We ran DFT-HSE06 on the (0001) face of V$_{2}$WMo$_{2}$ (R-3m) (thickness t = 13.3 Å) (remark: doubtful: it includes the strain energy of another functional's geometry) and found that its surface energy is 3.3 J/m².
When ScCu$_{6}$O$_{8}$ (Fm-3m) is calculated with DFT-r2SCAN, the density of states within about 0.4 eV of the Fermi level is 0.414 states/eV per atom.
When V7Pd (I4/mmm) is calculated with r²SCAN-L, the density of states within about 0.4 eV of the Fermi level is 1.083 states/eV per atom.
When the (001) surface of Pd5Al2 (C2/c) (3.6 Å film) is calculated with DFT-PBEsol, the work function is 4.5 eV.
When the (11-20) face of B$_{4}$PAs$_{2}$Sb (R3m) (thickness t = 3.4 Å) is calculated with r²SCAN+rVV10, the ionization potential is 5.6 eV.
When 1T-VS2 (P-3m1) is calculated with HSE06+D3(BJ), the density of states within about 0.4 eV of the Fermi level is 0.101 states/eV per atom, the spin polarisation near the Fermi level is 65.81 % and the largest spin moment on one atom is 1.192 μB.
When the (11-20) face of Pb$_{3}$CdSnS$_{5}$ (R3m) (thickness t = 4.1 Å) is calculated with DFT-HSE06, the ionization potential is 5.3 eV.
We ran DFT-HSE06 on Mg$_{3}$Y$_{3}$PtPd$_{2}$ (P31m) and found that its density of states within about 0.4 eV of the Fermi level is 0.588 states/eV per atom.
When the (101) face of NiAu$_{4}$Cu$_{5}$ (P4/mmm) (thickness t = 11.0 Å) is calculated with DFT-PBEsol, the computed band gap is 0.0 eV.
When the Pd$_{\mathrm{Pt}}$ defect (8-fold site) in Pt$_{2}$Te (C2/m) (1 of 24 replaced) is calculated with DFT-r2SCAN, the substitution energy is -0.2 eV.
We ran r²SCAN+rVV10 on the Li$_{\mathrm{In}}$ defect in InNbO$_{4}$ (indium niobate) (P2/c) (1 of 8 replaced) and found that its substitution energy is 4.4 eV.
We ran HISS on the (010) face of SnSi$_{8}$C (Cm) (thickness t = 7.4 Å) (remark: doubtful: the k-points may have missed a band edge, or a crossing of bands) and found that its computed band gap is 0.3 eV.
When AgF$_{3}$ (silver trifluoride) (Im-3) is calculated with DFT-PBEsol, the density of states within about 0.4 eV of the Fermi level is 0.281 states/eV per atom.
When In$_{4}$Ga$_{3}$Te$_{6}$Se (P-1) is calculated with MACE-MPA-0 (machine-learned potential), the energy of formation is -0.3 eV per atom.
When the (001) face of NiPt (I4$_{1}$/amd) (thickness t = 9.5 Å) is calculated with DFT (LDA), the work function is 5.8 eV.
When Pt$_{2}$Pd$_{7}$ (P-31m) is calculated with HISS, the density of states within about 0.2 eV of the Fermi level is 1.211 states/eV per atom.
When PtAg$_{2}$Cu$_{3}$ (Cm) is calculated with BEEF-vdW, the density of states within about 0.4 eV of the Fermi level is 0.316 states/eV per atom.
When Pt$_{5}$SiBi (P4/mmm) is calculated with vdW-DF-cx (remark: doubtful: the average over energy may be far from the value at the Fermi level itself, and can even change the other way), the density of states within about 0.4 eV of the Fermi level is 0.444 states/eV per atom.
We ran MS0 on As substituting for Ag in delafossite AgAlO2 (R-3m) (1 in 7) (remark: doubtful: the moment doesn't fit the electron count, so bands are partly filled on this k-mesh) and found that its computed widest gap near the Fermi level is 0.396 eV and its computed gap between filled and empty levels is 0.000 eV. In the lab, undoped AgAlO2 (R-3m) shows an optical gap of 3.6 eV (powder, diffuse reflectance).
We ran r²SCAN+SOC on the (10-11) surface of PtAg2 (P-3m1) (4.6 Å film) (remark: doubtful: it includes the strain energy of another functional's geometry) and found that its surface energy is 1.5 J/m².
We ran rev-vdW-DF2 on a sheet of InRhBr6 (C2) (1 layer) and found that its mean electron mass is 2.35 electron masses.
When the (100) face of Mg$_{2}$Au$_{2}$Ag (P4/mbm) (thickness t = 11.2 Å) is calculated with DFT-r2SCAN, the mean distance to the nearest neighbour is 2.737 Å, the distance between the film's outermost nuclei is 9.596 Å and the shortest distance between two atoms is 2.677 Å.
When a neutral Cu interstitial in Cs2ZnSi (Cmcm) (32-atom cell) is calculated with DFT (LDA) (remark: doubtful), the net spin moment of the cell is 0.484 μB and the largest spin moment on one atom is 0.161 μB.
When the Cl$_{\mathrm{Se}}$ defect (site 3 of 7) in InGa$_{7}$TeSe$_{7}$ (P3m1) (1 of 21 replaced) is calculated with r²SCAN+D3(BJ) (remark: doubtful), the net spin moment of the cell is 0.333 μB and the largest spin moment on one atom is 0.024 μB.